DFT results

| formula | symmetry | system | measured | functional | remark | result |
|---|---|---|---|---|---|---|
| PtNi4Al5 | P4/m | - | - | r2SCAN | - | V/N 12.3 Å3/atom |
| RbKCu4Cl4I2 | Pm | +4.5% biaxial strain in the (100) plane | - | PBEsol | - | V/N 26.3 Å3/atom |
| titanium(III) oxychloride (TiOCl) | Pmmn, orthorhombic | [010] axis strained uniaxially by -1.5% | unstrained TiOCl (Pmmn): optical gap = 2.0 eV (at an unstated temperature, by optical spectroscopy) | rev-vdW-DF2 | - | computed bandgap 0.00 eV |
| FeV2TeS5 | Cm, monoclinic | - | - | r²SCAN+rVV10 | - | average V-site bond length (7 nearest neighbors) 2.445 Å |
| Sr3Zn4Si2 (strontium zinc silicide) | C2/m, monoclinic | - | - | HSE06 | doubtful: it includes the strain energy of another functional's geometry | formation enthalpy -0.33 eV atom⁻¹ |
| C18H4Cl4As4S4 | P-1 | - | - | r²SCAN+D4 | - | V/N 16.1 Å3/atom |
| intermetallic Sc3Pd2Ag | P4/mmm, tetragonal | - | - | PBEsol | - | bulk modulus 111 GPa |
| Cu3PO4 | P-43m | - | - | MS0 | - | formation enthalpy -1.09 eV atom⁻¹ |
| Ti5S2Se4Te4 | P3m1, trigonal | - | - | HSE06 | - | density of states within about 0.4 eV of the Fermi energy 0.268 states/eV per atom |
| full-Heusler MnCo2Al | - | - | MnCo2Al (alloy, Pm-3m): formation enthalpy = -110.4 kJ/mol (298 K, high-temperature direct synthesis calorimetry) | HSE06 | doubtful | formation enthalpy -0.32 eV atom⁻¹ |
| SnSc2Se2Te2 | Imm2 | - | - | PBEsol | - | V/N 27.2 Å3/atom |
| NbW3S4Se4 | P-6m2, hexagonal | (0001) biaxial strain, ε = -2% | - | HSE06+D3(BJ) | - | computed bandgap 0.00 eV |
| intermetallic CaCo2Sn2 | I4/mmm, tetragonal | - | - | HISS+SOC | - | density of states within about 0.2 eV of the Fermi energy 0.226 states/eV per atom |
| intermetallic TaNbIr | Fmmm, orthorhombic | - | - | HSE06 | without LO-TO splitting | maximum zone-center phonon frequency (no LO-TO splitting) 249 1/cm |
| C12H8AgN5O3 | C2, monoclinic | at a pressure of 2 GPa | C12H8AgN5O3 (C2) at ambient pressure: volume = 11.46 Å³/atom (293 K, diffraction) | r²SCAN+D3(BJ)-ATM | - | V/N 9.7 Å3/atom |
| fcc argon | - | - | band gap = 14.2 eV (fcc) | HSEsol | - | computed smallest direct gap 10.15 eV |
| Cs2KVBr6 | Fm-3m | - | - | LDA | doubtful: it includes the strain energy of another functional's geometry | formation enthalpy -1.68 eV atom⁻¹ |
| MgSc2Te4 (magnesium scandium telluride) | R-3m, rhombohedral | - | - | r²SCAN+D3(BJ) | - | electron effective mass m* 0.59 m_0 |
| Al3B3As4Sb2 | P3m1, trigonal | - | - | r2SCAN | - | power reflection coefficient at 589 nm 32.17 %; n(589 nm) 3.589; k (589 nm) 0.326; n(193 nm) 1.409; k (193 nm) 2.919 |
| cubic aluminum nitride | F-43m, cubic | +1.5% [110]/[001] shear strain | - | LDA | - | m_h* (harmonic average over directions) 0.666 m_0; ΔE vs. the undeformed cell 1.356 meV/atom; stress in shear 2.824 GPa |
| Ni7Ge (nickel germanide) | P-6m2, hexagonal | +3.6% biaxial (0001) strain at constant perpendicular cell length | - | r2SCAN | - | total magnetic moment per atom 0.53 μB/atom |
| intermetallic HfPdCu | I4mm, tetragonal | (110) biaxial strain, ε = -0.5% | - | HISS | - | computed bandgap 0.00 eV |
| chromium(II) sulfide (CrS) | P6_3/mmc, hexagonal | (0001) biaxial strain, ε = +2.4% | unstrained CrS (monoclinic, C2/c): ordered moment = 3.4 μB (for Cr, neutron diffraction) | PBEsol | - | density of states within about 0.2 eV of the Fermi energy 0.771 states/eV per atom; average Fermi velocity 2.881 10⁵ m/s; max. atomic spin moment m_s 2.424 μB; magnetocrystalline anisotropy K per atom (K > 0 for an easy axis) -0.024 meV/atom; magneto-crystalline anisotropy energy (MAE) per volume (positive values favour an easy axis) -0.283 MJ/m³; μ_orb of the most magnetic element -0.017 μB |
| KTl3I4 | Cmmm | - | - | PBEsol | - | modulus of rigidity (Hill average) 6.73 GPa; E_Hill 17.77 GPa; Poisson's ratio from the Hill-averaged bulk and shear moduli 0.320; polycrystalline P-wave velocity 2.090 km s⁻¹; transverse elastic wave velocity in the polycrystal 1.076 km s⁻¹ |